Computed values

Calculations on KMnSbO4 (space group P4/nmm) with r²SCAN+U yield a calculated least direct gap of 2.06 eV. Calculations on NdCu2Ge2 (space group I4/mmm) with DFT (PBEsol) (remark: 4f moments left out) yield a net magnetic moment of 0.00 μB per atom. Calculations on LiTiCu4 (space group F-43m) with r2SCAN meta-GGA yield a volume of 13.0 Å³ per atom. With DFT (PBEsol), we obtain for MoO2 (space group Pm) a formation energy of -1.86 eV per atom. Experimentally, MoO2 (monoclinic, P21/c) has a formation enthalpy of -586 kJ/mol (298 K). With r2SCAN meta-GGA, we obtain for MnVO4 (space group I41md) a volume of 9.5 Å³ per atom. With r2SCAN meta-GGA, we obtain for CeCuGe (space group P63/mmc) a density of 7.22 g/cm³, an energy above competing phases of -65 meV/atom, a cohesive energy of 4.61 eV/atom and a states at Fermi level of 0.29 per eV per atom. Calculations on Ca2EuUN4 (space group I4/mmm) with r2SCAN meta-GGA yield a formation energy of -1.45 eV per atom. With r2SCAN meta-GGA, we obtain for NaLi2AlF6 (space group P42/n) an electronic permittivity by r2SCAN of 1.92. With r2SCAN meta-GGA, we obtain for BaSr2CoO5 (space group I4/mcm) a density of 5.43 g/cm³, an energy above competing phases of -7 meV/atom and a cohesive energy of 5.19 eV/atom. Calculations on MnPtI6 (space group R-3) with r²SCAN+U+rVV10 yield a largest atomic moment of 4.56 μB, a magnetisation of 0.00 T and a lead of parallel spins over the best other order of -10 meV per magnetic atom. Calculations on rock-salt YP (space group Fm-3m) with r²SCAN+rVV10 yield a volume of 22.7 Å³ per atom. When it is measured, the volume is 22.69 Å³/atom (diffraction). Calculations on BeB5P3 (space group P-42m) with DFT (PBE) yield a formation energy of -0.08 eV per atom. With r2SCAN meta-GGA, we obtain for Hf3Nb2Ga3B (space group P63/mcm) an energy above competing phases of 17 meV/atom and a states at Fermi level of 0.72 per eV per atom. With DD-r²SCANH with spin-orbit coupling, we obtain for K4ZnP2 (space group R-3m) an excess of the least direct gap over the band gap by DD-r2SCANH of 0.05 eV. Calculations on Cs2ZnCoO4 (space group Cmc21) with r2SCAN meta-GGA yield a net magnetic moment of 0.00 μB per atom. Calculations on BeV2O6 (space group P43212) with HSE06 hybrid DFT yield a calculated band gap of 4.18 eV. Calculations on Lu2HfO5 (space group C2/c) with r2SCAN meta-GGA yield a formation energy of -3.80 eV per atom. With HSE06 hybrid DFT, we obtain for La2MoO6 (space group I-42m) a calculated least direct gap of 5.30 eV, a density of 5.26 g/cm³ and an energy above competing phases of 63 meV/atom. In the lab, La2MoO6 (I-42m) shows a band gap of 3.65 eV (powder, absorption edge from reflection spectrum). Calculations on V5OsBeSi (space group Pmm2) with r2SCAN meta-GGA yield a density of 8.03 g/cm³, an energy above competing phases of 77 meV/atom, a cohesive energy of 5.39 eV/atom and a states at Fermi level of 0.89 per eV per atom. Calculations on D022 TaPd3 (space group I4/mmm) with r2SCAN meta-GGA yield a formation energy of -0.48 eV per atom. In the lab, TaPd3 (I4/mmm) shows a formation enthalpy of -144.4 kJ/mol (direct synthesis calorimetry at 1473 K). With r2SCAN meta-GGA, we obtain for YPd2Pt (space group P42/mmc) a formation energy of -0.95 eV per atom. Calculations on Al3BC3 (space group P63/mmc) with DFT (PBE) yield a volume of 11.6 Å³ per atom. With r2SCAN meta-GGA, we obtain for CuMnGaO4 (space group C2/c) a spin polarisation of a current along its best direction of 0.0 %, a largest altermagnetic splitting of 0.00 eV and a mean altermagnetic splitting of 0.000 eV. With HSE06 hybrid DFT, we obtain for lead bismuth oxybromide (space group I4mm) a calculated least direct gap of 2.90 eV. Experiment gives PbBiO2Br (I4/mmm) a band gap of 2.47 eV.